Simulation summary

When Mg3Ir2Sc3 in P-62m is calculated with DFT-HSE06, the calculated bandgap is 0.00 eV. We ran DFT-PBEsol on ordered PbS0.5Se0.5 in R-3m and found that its formation energy per atom is -0.54 eV per atom. When La3Te4 in I-43d (+2% uniaxial strain along [110]) is calculated with OFR2, the calculated bandgap is 0.00 eV. When Al5Co4Ta in P4/mmm (+1% biaxial strain in (001), no Poisson relaxation) is calculated with AM05, the calculated bandgap is 0.00 eV. We ran DFT-HSE06 on Au3LaO4 in Pm-3n and found that its formation energy per atom is -0.76 eV per atom. When Ga3AgEu in I4mm is calculated with SCAN+rVV10 (remark: not the ground state), the formation energy per atom is -0.49 eV per atom. When C16H10ZnN4O2 in P-1 is calculated with HSE06+D3(BJ), the mean atomic volume is 9.9 Å3/atom. We ran DFT-HSE06 on Au3BaSi in P4/nmm and found that its mean atomic volume is 22.9 Å3/atom. When Cu3GeTe2 in P63/mmc is calculated with DFT-HSE06 (remark: doubtful: it includes the strain energy of another functional's geometry), the formation energy per atom is 0.00 eV per atom. Experimentally, YCd2 (P-3m1) has a volume of 24.09 Å³/atom (diffraction). We ran MACE-MPA-0 (machine-learned potential) on YCd2 in Cmcm and found that its mean atomic volume is 24.7 Å3/atom. We ran vdW-DF-cx on IrAlO4 in I41md (at 10 GPa) and found that its calculated bandgap is 0.00 eV. When α-quartz GeO2 (-0.75% axial strain in the [1-100] direction) is calculated with PET-MAD-S 1.6 (machine-learned potential), the total energy per atom referenced to zero strain is 0.102 meV atom⁻¹ and the uniaxial stress (+ tensile, − compressive) is -0.343 GPa. We ran SevenNet-l3i5 (machine-learned potential) on CoSnTe in P21/c and found that its bulk modulus B is 83 GPa. When Co5Pd3 in R3m (at 5 GPa) is calculated with DFT-r2SCAN, the unit-cell edge length a is 2.606 Å, the c lattice constant is 50.14 Å, the density is 10.37 g/cc, the average nearest-neighbor distance is 2.515 Å, the d_min(Co–first shell) is 2.428 Å and the longest Co–neighbour distance in the first coordination sphere is 2.632 Å. When Zn3AuSr4 in Pmm2 is calculated with vdW-DF2, the formation energy per atom is -0.55 eV per atom. We ran DFT-HSE06 on Al2Cu2PtIrTi2 in P-4m2 (remark: doubtful: it includes the strain energy of another functional's geometry) and found that its formation energy per atom is -0.81 eV per atom. When NbBiO4 in I4_1/a is calculated with SCAN, the mh* (harmonic average over directions) is 1.262 m_0. When C10H10Br6IN2P in C2/m is calculated with SevenNet-0+D3(BJ) (machine-learned potential) (remark: doubtful: it relaxed to a cell whose proportions differ from the given one's by over 8%), the mean atomic volume is 15.4 Å3/atom. We ran EAM (force field) on Cu4Fe3 in R3 and found that its polycrystalline shear modulus in the Voigt-Reuss-Hill approximation is 37.83 GPa, its Hill Young's modulus EH is 103.6 GPa, its stiffness matrix element C11 is 214.4 GPa, its stiffness matrix element C12 is 103.8 GPa, its stiffness matrix element C13 is 80.82 GPa and its stiffness matrix element C33 is 231.3 GPa. We ran rVV10 on C4H10Se in P1 (+0.5% isotropic strain within the (010) plane) and found that its mh* (harmonic average over directions) is 5.059 m_0. When unstrained Ta2Si (Al2Cu type, tetragonal, I4/mcm) is measured, a = 6.157, c = 5.039 Å. When unstrained Ta2Si (I4/mcm) is measured, the density is 13.554 g/cm³ (X-ray). When Ta2Si in I4/mcm (+0.8% axial strain in the [110] direction) is calculated with DFT-r2SCAN, the unit-cell edge length a is 6.191 Å, the c lattice constant is 5.032 Å, the density is 13.43 g/cc, the average nearest-neighbor distance is 2.596 Å, the d_min(Si–first shell) is 2.516 Å and the longest Si–neighbour distance in the first coordination sphere is 2.642 Å. We ran vdW-DF-cx on Pt6HfGe4 in P-6m2 and found that its electronic density of states near the Fermi level (within about 0.4 eV) is 0.345 states/eV per atom. We ran DFT-PBEsol on In2Ni3Se2 shandite (-1% isotropic strain within the (0001) plane) and found that its mean atomic volume is 16.4 Å3/atom. We ran DD-r²SCANH on TaAlPb2O6 in P4/mmm (ordering with P4/mmm symmetry, 33% of pairs unlike) and found that its calculated bandgap is 2.90 eV.